crystal  space group  system  method  remark  result  measured
NaRb3H4  Pmmm  -  r2SCAN  -  me* 0.50 m_e  -
Co4HfNbSi4  Cmmm  +2.4% biaxial strain in the (010) plane  PBE  -  mean density of states in a window of roughly ±0.2 eV centred on EF 0.627 states/eV per atom; energy difference ΔE with respect to the unstrained lattice 15.41 meV per atom; average in-plane stress (tensile positive) 7.409 GPa  -
InS  -  nanosheet, -1% in-plane biaxial strain  LDA  -  mh* (harmonic average over directions) 0.576 m_e; energy difference ΔE with respect to the unstrained lattice 1.449 meV per atom; mean in-plane stress (σxx + σyy)/2 (negative in compression) -0.412 N/m  -
Co2FeAl  #63  -  LDA  -  mean density of states in a window of roughly ±0.4 eV centred on EF 0.466 states/eV per atom; DOS spin polarization near EF -1.12 %; maximum local spin moment 2.865 μ_B  CoFe0.5Al0.5 (Pm-3m): ordered moment = 2.68 μB (film, 10 nm, for Fe, 300 K, XMCD sum rules)
In2MnFeO6  P-6m2  -  LDA  -  maximum local spin moment 4.072 μ_B  -
MgI2  R-3m  -  PET-OMat-S+D3(BJ) (machine-learned potential)  -  lowest zone-center optical phonon frequency (negative if imaginary) 66.64 1/cm  -
ordered Al0.75In0.25  #139  -  PBEsol  -  mean density of states in a window of roughly ±0.2 eV centred on EF 0.451 states/eV per atom; average Fermi velocity 14.08 10⁵ m/s  -
InSe  -  nanosheet  PBE  -  average in-plane Young's modulus Y2D 45.91 N/m  -
ordered MoS1.5Te0.5  #31  -  PBE+D3(BJ)  -  calculated energy band gap 0.6 eV  -
Sr2ZrTiO6  Amm2  -  HSE06  -  calculated energy band gap 3.9 eV  -
YScAl2O6  P21/c  -  MACE-MPA-0 (machine-learned potential)  -  atomic volume 12 Å3/atom  -
IrO2  P42/mnm  -1.5% uniaxial strain along [001]  PET-OMat-S (machine-learned potential)  -  energy difference ΔE with respect to the unstrained lattice 3.026 meV per atom; uniaxial stress σ (positive in tension) -6.039 GPa  -
In3GaAl2N6  P3m1  +1.5% biaxial strain in the (10-10) plane, other dimensions held  PET-OMat-S (machine-learned potential)  -  energy difference ΔE with respect to the unstrained lattice 6.449 meV per atom; average in-plane stress (tensile positive) 4.928 GPa  -
α-Ti  -  (0001) biaxial strain, ε = -1.6%  GFN1-xTB (tight binding)  -  energy difference ΔE with respect to the unstrained lattice 7.472 meV per atom; average in-plane stress (tensile positive) -4.551 GPa  -
NbOCl3  P42/mnm  at 1.5 GPa  HSEsol  -  calculated energy band gap 3.5 eV  -
MnVNP  #9  -  MACE-MPA-0 (machine-learned potential)  -  atomic volume 11 Å3/atom  -
ordered Sn0.375Ge0.625  #6  at 2 GPa  PBEsol  -  atomic volume 26 Å3/atom  -
CsCaH3  #221  (111) biaxial strain, ε = +2%  LDA  -  me* 0.43 m_e  -
NaBiTi2O6  #99  -  HSE06  -  calculated lowest direct band-gap energy E_dir 4.062 eV  Bi0.5Na0.5TiO3 (rhombohedral perovskite, R3c): band gap = 3.3 eV
Ga3P2N  -  nanosheet  HSE03  -  electron affinity χ 3.1 eV  -
NaPSeTe  P3m1  -  PBE+D3  -  atomic volume 32 Å3/atom  -
Cr3Se4  -  nanosheet, uniaxial strain of -1% parallel to the shortest primitive vector  PBEsol  -  workfunction 5.1 eV  -
ordered Hg0.25Zn0.75S  #6  (010) biaxial strain, ε = +1%  PBEsol  -  lowest zone-center optical phonon frequency (negative if imaginary) 33.06 1/cm  -
ZrMo2O8  -  sheet, +2% biaxial strain in its plane  r2SCAN  -  me* 0.65 m_e  -
CsNbO3  #99  -  r2SCAN  doubtful  mh* (harmonic average over directions) 1.614 m_e  -
Re3Co5  Pmm2  +1.2% biaxial strain in the (010) plane  PBEsol  -  a-axis lattice constant 2.640 Å; length of lattice vector b 4.096 Å; lattice parameter c 9.018 Å; crystallographic density Dx 14.53 g/cm^3; nearest-neighbor distance averaged over all atoms 2.505 Å; shortest bond length from Re to its first coordination sphere 2.506 Å  -
cristobalite-like BAsO4  -  [110] axis strained by +3%, remaining dimensions unchanged  PW91  -  calculated lowest direct band-gap energy E_dir 4.647 eV  -
LaYSc2O6  #121  -  LDA  -  orientationally averaged electronic relative permittivity εr,∞ 5.134  -
GaBAsSb  #160  -  PBE  without LO-TO splitting  top zone-centre optical mode 590 1/cm  -
InGaO3  #148  -  HSE06@PBE  -  calculated lowest direct band-gap energy E_dir 3.472 eV  InGaO3 (β-Ga2O3 type, C2/m): band gap = 3.3 eV (approximate)
Au4InGe  P-6m2  -  PBEsol  -  calculated energy band gap 0.0 eV  -
PdNi3  Cmmm  -  LAK  -  mean density of states in a window of roughly ±0.2 eV centred on EF 0.536 states/eV per atom; average Fermi velocity 4.409 10⁵ m/s; DOS spin polarization near EF -51.15 %; maximum local spin moment 0.970 μ_B  -